Computed values

FeSi-type OsSi (space group P213); r2SCAN+D3; formation energy: -0.42 eV/atom [measured: formation enthalpy -65.2 kJ/mol (298 K)]
PbF2 (space group Fm-3m); r2SCANh; formation energy: -2.56 eV/atom [measured: formation enthalpy -675.99 kJ/mol, or -2.3354 eV/atom (β, 298.15 K)]
KOs2O6 (space group Fd-3m); SCAN; formation energy: -1.30 eV/atom
HgCl2 (space group Pnma); HSE06, corrected for spin-orbit coupling (remark: it relaxed far from the starting structure); formation energy: -0.74 eV/atom [measured: formation enthalpy -224.3 kJ/mol (orthorhombic)]
zinc-blende BP; PBE0; formation energy: -0.49 eV/atom [measured: formation enthalpy -27.6 kcal/mol, or -0.598 eV/atom (cubic, 298 K)]
tetragonal KO2 (space group I4/mmm); revPBE; formation energy: -0.76 eV/atom [measured: formation enthalpy -284.93 kJ/mol (298 K)]
Bi3O4Cl (space group C2/c); PBE; formation energy: -1.23 eV/atom
GdScS3 (space group Pnma); revPBE+D3; formation energy: -2.17 eV/atom
alpha-La2S3; vdW-DF-cx; formation energy: -2.31 eV/atom [measured: formation enthalpy -1184 kJ/mol]
zircon-type LuPO4 (space group I41/amd); revPBE+D3; formation energy: -2.94 eV/atom [measured: formation enthalpy -1956 kJ/mol, or -3.378 eV/atom (powder, 298.15 K, oxide-melt solution calorimetry)]
MAX-phase Cr2AlC; BEEF-vdW; formation energy: -0.15 eV/atom
rutile MnF2 (space group P42/mnm); OFR2; formation energy: -2.37 eV/atom [measured: formation enthalpy -189 kcal/mol (single crystal, 298 K)]
HgSO4 (space group Pmn21); r2SCAN+rVV10; formation energy: -1.19 eV/atom [measured: formation enthalpy -707.4 kJ/mol (powder, standard thermochemical table)]
A-type Pr2O3 (space group P-3m1); PBE0; formation energy: -3.41 eV/atom [measured: formation enthalpy -1820 kJ/mol, or -3.78 eV/atom (A-type (hexagonal), 298.15 K)]
marshite (CuI); PBEsol; formation energy: -0.12 eV/atom [measured: formation enthalpy -67.8 kJ/mol (298.15 K)]
chalcopyrite-type ZnSnSb2; RPBE; formation energy: -0.09 eV/atom
Sc5Sn3 (space group P63/mcm); PET-OMat (a learned potential that was trained on PBE), at its own relaxed structure and not DFT's; formation energy: -0.69 eV/atom
B20 CoSi (space group P213); B3LYP; formation energy: -0.11 eV/atom [measured: formation enthalpy -100 kJ/mol (298 K)]
A15 Nb3Ge; AM05; formation energy: -0.34 eV/atom
ZnCo2O4 (space group Fd-3m); PBEsol; formation energy: -1.28 eV/atom
Ca4PrO(BO3)3 (space group Cm); PBE+D3; formation energy: -3.03 eV/atom
Sc5Pb3 (space group P63/mcm); HSE06+D3; formation energy: -0.65 eV/atom [measured: formation enthalpy -490.4 kJ/mol (high-temperature direct synthesis calorimetry)]
laurite (RuS2); r2SCANh; formation energy: -0.78 eV/atom [measured: formation enthalpy -197 kJ/mol (single crystal)]
full-Heusler Co2FeGe; r2SCAN+D3; formation energy: -0.23 eV/atom [measured: formation enthalpy -46.39 kJ/mol, or -0.1202 eV/atom (powder, 298 K, high-temperature direct synthesis calorimetry)]
CsBa2SnS4Cl (space group P21/c); r2SCAN+D3; formation energy: -1.87 eV/atom
NaClO3 (space group P213); BEEF-vdW, with its ensemble's spread; formation energy: -0.67 eV/atom [measured: formation enthalpy -358 kJ/mol]
Zn3P2S8 (space group P-4n2); optB88-vdW; formation energy: -0.51 eV/atom
MnGeO3 (space group Pbca); vdW-DF3-opt2; formation energy: -1.66 eV/atom
cotunnite-type SnCl2 (space group Pnma); HSE06; formation energy: -1.02 eV/atom [measured: formation enthalpy -325.1 kJ/mol (298 K)]
In2Te3 (space group Imm2); PBE0; formation energy: -0.45 eV/atom [measured: In2Te3 (F-43m): formation enthalpy -191.6 kJ/mol (298.15 K)]
Cs2Cd3Te4 (space group Ibam); r2SCAN; formation energy: -0.89 eV/atom
hexagonal WC; r2SCAN, corrected for spin-orbit coupling; formation energy: -0.15 eV/atom [measured: formation enthalpy -9.67 kcal/mol (α, 298.15 K)]